| crystal | space group | case | measured | theory | remark | highest zone-center phonon frequency [cm-1] |
|---|---|---|---|---|---|---|
| Zn₂AgAu | P4/mmm, tetragonal | - | - | MACE-MPA-0 (machine-learned potential) | without LO-TO splitting | 154 |
| Mg2SbCl | R3m | - | - | GGA-PBEsol | without LO-TO splitting | 278 |
| Ge₂SSe | R3̄m, rhombohedral | - | - | GGA-PBEsol | without LO-TO splitting | 202 |
| Cu₃CsO₂ | P3̄m1, trigonal | - | - | PBEsol+U | without LO-TO splitting | 622 |
| anti-Ruddlesden-Popper Ca₄Sb₂O | I4/mmm, tetragonal | - | - | PBE+D4 | without LO-TO splitting | 338 |
| MgCoF₄ | Cmmm, orthorhombic | - | - | SevenNet-0 (machine-learned potential) | without LO-TO splitting | 420 |
| ZnHgSeTe | R3m, rhombohedral | - | - | MACE-MPA-0 (machine-learned potential) | without LO-TO splitting | 183 |
| SiSn | Cm, monoclinic | - | - | r²SCAN | without LO-TO splitting | 421 |
| ZnMgO₂ | Pmc2₁, orthorhombic | +0.8% uniaxial strain parallel to [100] | - | GGA-PBEsol | without LO-TO splitting | 549 |
| ZnHgS2 | P-4m2 | +1.5% uniaxial strain along [100] | - | SevenNet-0 (machine-learned potential) | without LO-TO splitting | 272 |
| chalcopyrite silver gallium sulfide | I4̄2d, tetragonal | ε_biax = +2% in the (001) plane | unstrained AgGaS2 (I-42d): highest zone-centre phonon 368 cm⁻¹ (a transverse E mode) | GGA-PBE | without LO-TO splitting | 342 |
| VTaN₂ | Pmm2, orthorhombic | -3% axial strain along [100] at fixed cross-section | - | GGA-PBE | without LO-TO splitting | 643 |
| Sn₂NiPd | Pmc2₁, orthorhombic | - | - | SevenNet-l3i5 (machine-learned potential) | without LO-TO splitting | 201 |
| MoWS₄ | - | freestanding sheet, strained +1% along both in-plane axes | - | PET-OMAD-S (machine-learned potential) | without LO-TO splitting | 446 |
| ScBN₂ | P4/mmm, tetragonal | - | - | GGA-PBEsol | without LO-TO splitting | 725 |
| InP (indium phosphide) | P6₃mc, hexagonal | cell parameters taken from InAs | unstrained InP (zinc blende, F-43m): highest zone-centre phonon 302 cm⁻¹ (confocal micro-Raman) | GGA-PBE | without LO-TO splitting | 269 |
| ZrS₂ (zirconium disulfide) | - | freestanding sheet | - | GFN1-xTB (tight binding) | without LO-TO splitting | 341 |
| MoWN₂ | Pmm2, orthorhombic | - | - | SevenNet-l3i5 (machine-learned potential) | without LO-TO splitting | 524 |
| trigonal tellurium | - | ε_biax = -0.75% in the (0001) plane | unstrained Te (hexagonal (trigonal) tellurium, P3121): highest zone-centre phonon 141.1 cm⁻¹ (Raman) | SevenNet-l3i5+D3(BJ) (machine-learned potential) | without LO-TO splitting | 105 |
| ZrTiO₄ (zirconium titanate) | I4̄m2, tetragonal | - | ZrTiO4 (alloy, Pbcn): highest zone-centre phonon 799 cm⁻¹ (Raman spectroscopy) | GGA-PBE | without LO-TO splitting | 635 |
| Ag₂CrO₄ (silver chromate) | Cmcm, orthorhombic | - | - | r²SCAN | without LO-TO splitting | 883 |
| wurtzite aluminum arsenide | - | ε_biax = +3% in the (0001) plane, all other strains zero | unstrained AlAs (zinc blende, F-43m): highest zone-centre phonon 363 cm⁻¹ (Raman) | LDA | without LO-TO splitting | 343 |
| NbTaP₂ | P6̄m2, hexagonal | - | - | PET-OMat-S (machine-learned potential) | doubtful: it relaxed to a cell whose proportions differ from the given one's by over 8%; without LO-TO splitting | 373 |
| akimotoite (MgSiO3) | R-3 | +1% uniaxial strain along [0001] | unstrained MgSiO3 (R-3): highest zone-centre phonon 802 cm⁻¹ (powder, 293 K, Raman spectroscopy) | rigid-ion Morse (force field) | without LO-TO splitting | 910 |